Calculated properties

PdCoO₂ delafossite(112̄0), 4.3 Å thick film by DFT (PBE) -> work function 4.75 eV [observed: PdCoO2 (R-3m): work function = 7.8 eV (single crystal, (0001) face, scanning tunnelling microscopy)]
PtNiSi₂(100) [Pmn2₁], 7.0 Å thick film by r2SCAN meta-GGA -> work function 4.92 eV
LaNi₂Ge₂(100) [I4/mmm], 4.2 Å thick film by DFT (PBEsol) -> work function 3.95 eV
ZrTiN2 [R-3m], (11-20) surface, 9.3 Å film by DFT-LDA -> work function 2.76 eV
NbSe₂ [P6₃/mmc], nanosheet, 4L by DFT-LDA -> work function 5.83 eV [observed: NbSe2 (P63/mmc): work function = 5.9 eV]
ordered Hf₀.₅Zr₀.₅(112̄0) [P6̄m2], 12.9 Å thick film by r²SCAN+rVV10 -> work function 3.17 eV
CoSn₂(101) [I4/mcm], 8.2 Å thick film by DFT (PBEsol) -> work function 4.37 eV
Co₂NiSi₆(100) [I4/mmm], 3.8 Å thick film by r2SCAN meta-GGA -> work function 4.80 eV
LiBi(110) [P4/mmm], 4.7 Å thick film by DFT (PBE) -> work function 3.45 eV
Ta₂WS₆ [Cm], nanosheet, 1L by DFT-LDA -> work function 6.14 eV
ordered In₀.₄Ga₀.₆As(100) [C2], 4.6 Å thick film by DFT (PBEsol) -> work function 4.88 eV
MoSTe, Sb_Te in a sheet, 14.3% Sb doping by DFT (PBE) (remark: doubtful) -> work function 5.63 eV
B₂Te₅(100) [I4/m], 4.0 Å thick film by DFT (PBEsol) -> work function 5.26 eV
VMoN₂(112̄0) [P6̄m2], 8.5 Å thick film by DFT (PBE) -> work function 4.29 eV
MnPdGe [P-62m], (10-10) surface, 10.2 Å film by DFT (PBEsol) -> work function 4.56 eV
ordered W₀.₅Mo₀.₅Si₂, (100) thin film, t_film ≈ 9 Å, surface ∥ parent {110}_tet by DFT (PBEsol) -> work function 4.38 eV
MnP-type NiGe(001), 5.7 Å thick film by revPBE -> work function 4.19 eV
In₂CO(112̄0) [P3m1], 5.5 Å thick film by DFT (PBE) (remark: doubtful) -> work function 4.71 eV
PtPdGeSi(010) [Pmc2₁], 12.2 Å thick film by PW91 -> work function 4.18 eV
TiNbC₂(112̄0) [R3̄m], 9.3 Å thick film by DFT (PBE) -> work function 3.86 eV
Ag3CuSn2 [Immm], (010) surface, 4.2 Å film by DFT (PBEsol) -> work function 4.17 eV
CuAl2-type Zr₂Rh(101), 10.5 Å thick film by DFT (PBEsol) -> work function 3.83 eV
antifluorite Be₂B(111), 7.9 Å thick film by DFT (PBE) -> work function 4.09 eV
CsCuCl2Br [Cmcm], (100) surface, 14.5 Å film by DFT (PBEsol) -> work function 5.48 eV
IrCoSi₂(100) [P2₁], 9.2 Å thick film by r2SCAN meta-GGA -> work function 4.85 eV
Nb2C [P-3m1], (11-20) surface, 4.7 Å film by DFT-LDA -> work function 3.34 eV
SnZnSe₂ [R3m], nanosheet, 3L by PBEsol+D3 (remark: doubtful) -> work function 3.98 eV
TiTa(010) [Cmmm], 13.7 Å thick film by optB88-vdW -> work function 4.78 eV
ordered Ta₀.₅Nb₁.₅VC₃(100) [C2/m], 9.2 Å thick film by vdW-DF-C09 -> work function 4.14 eV
HfVS₄ [P2/m], nanosheet, 1L by DFT (PBE) -> work function 5.95 eV
TiSi2-type TiGe₂(001), 11.0 Å thick film by optB88-vdW -> work function 4.26 eV
Ga₃NSb₂(100) [I4̄m2], 7.8 Å thick film by DFT (PBEsol) -> work function 4.28 eV